DFT results

formula & space group & case & experiment & method & remark & calculated band gap [eV] \\
\hline
Ba7Sb4O & C2/m & (010) surface, 8.5 Å film & - & DFT-r2SCAN & - & 0.8 \\
Y3ScAl4 & No. 123 & - & - & HSEsol & - & 0.0 \\
V4Ru8Ga3Si & No. 47 & - & - & DFT-r2SCAN & - & 0.0 \\
Li2Mg2BiAs & No. 115 & - & - & DD-r2SCANH & - & 1.3 \\
Ca2Rh & No. 140 & - & - & DFT-HSE06 & - & 0.0 \\
Mg2Ge2SeS2Te3 & Cm & - & - & HSE03 & - & 0.2 \\
GaAl3P3As & - & (11-20) film, about 10 Å thick (on the ordered crystal's own axes), with N for the outermost As & - & DFT-HSE06 & - & 2.6 \\
Co2NiCu & No. 156 & - & - & DFT-PBEsol & - & 0.0 \\
Sn4PtS5Se5 & No. 8 & sheet, 1 layer & - & r2SCAN+D3(BJ) & - & 1.3 \\
In2B2PAs3 & Cm & (010) surface, 7.5 Å film & - & DFT-HSE06 & - & 0.9 \\
Sn2HgSeTe2 & No. 5 & - & - & DFT-HSE06 & - & 0.0 \\
HfZr2TiS2O6 & No. 5 & - & - & GW (G0W0 from r2SCAN) & - & 2.9 \\
IrCo8 & No. 139 & - & - & HSEsol & - & 0.0 \\
Pd2Ni6N & - & (111) film, about 8 Å thick (on the ordered crystal's own axes), with Co for the outermost Ni & - & DFT-HSE06 & - & 0.0 \\
Zn2NBr(100) & No. 33 & 9.3 Å film & bulk Zn2NBr (Pna21): band gap = 3.28 eV & vdW-DF-cx & - & 1.7 \\
Sr2HgAsSb(100) & No. 36 & 6.9 Å film & - & sX-LDA & - & 1.1 \\
PbSnSe2 & No. 129 & - & - & DFT-HSE06 & doubtful: the k-points may have missed a band edge, or a crossing of bands & 0.2 \\
ordered AlAs0.25Sb0.75 & No. 121 & - & - & DFT-PBEsol & - & 1.0 \\
RbNa2Au3Sb2 & No. 166 & - & - & DFT (LDA) & - & 0.0 \\
SbAlTe3 & P-1 & - & - & DFT-HSE06 & - & 0.3 \\
LaH2Cl & No. 166 & sheet, 2 layers & - & HSE06+D3 & - & 3.2 \\
ScZn2Ga2 & I4/mmm & (100) surface, 5.9 Å film & - & DFT (LDA) & - & 0.0 \\
CaPdZnGa(11-20) & No. 160 & 4.3 Å film & - & DFT-HSE06 & - & 0.0 \\
SnMoSe3Te & No. 6 & - & - & rev-vdW-DF2 & - & 0.0 \\
MgSc2Ni & No. 123 & - & - & DFT-HSE06 & - & 0.0 \\
GeBiSbTe4 & No. 6 & sheet, 2 layers & bulk GeBiSbTe4 (trigonal, R-3m): band gap = 0.2 eV & r2SCAN+rVV10 & doubtful: the gap is so narrow that the bands may be crossed or inverted & 0.0 \\
AgIn2SbTe2 & Cmc21 & (110) surface, 13.7 Å film & - & TM & - & 0.6 \\
B2 USb(110) & - & 15.6 Å film & bulk USb (NaCl type, Fm-3m): band gap = 0 eV (metallic, no gap) & DFT-PBEsol & - & 0.0 \\
W2Pt6Cu3Ag & No. 107 & - & - & DFT-r2SCAN & - & 0.0 \\
Sc3Cu(010) & No. 62 & 4.3 Å film & - & HISS & - & 0.0 \\
BaPdSi3(100) & No. 107 & 6.6 Å film & - & DFT-HSE06 & - & 0.0 \\
vacancy-ordered double perovskite Rb2HfCl6 & Fm-3m & (111) surface, 17.5 Å film & - & DFT-HSE06 & - & 5.6 \\